First-principles data

Experiment gives unstrained Cu2ZnSnSe4 (I-4) a highest zone-centre phonon of 236 cm⁻¹ (powder, Raman). At the r2SCAN level, kesterite CZTSe (I-4) (ε_biax = +1% in the (001) plane) (remark: without LO-TO splitting) shows a top zone-centre optical mode of 222 cm⁻¹. At the r2SCAN level, LiLuNiSn (F-43m) (ε_biax = -1% in the (001) plane) (remark: without LO-TO splitting) shows a top zone-centre optical mode of 390 cm⁻¹. At the PET-MAD-S 1.6+D3(BJ) (machine-learned potential) level, Hg3ZnTe4 (Pm) (-3.6% uniaxial strain along [100]) (remark: without LO-TO splitting) shows a top zone-centre optical mode of 186 cm⁻¹. According to rVV10, SnGe2Sb2Te6 (R3m) (4 GPa) (remark: without LO-TO splitting) has a top zone-centre optical mode of 181 cm⁻¹.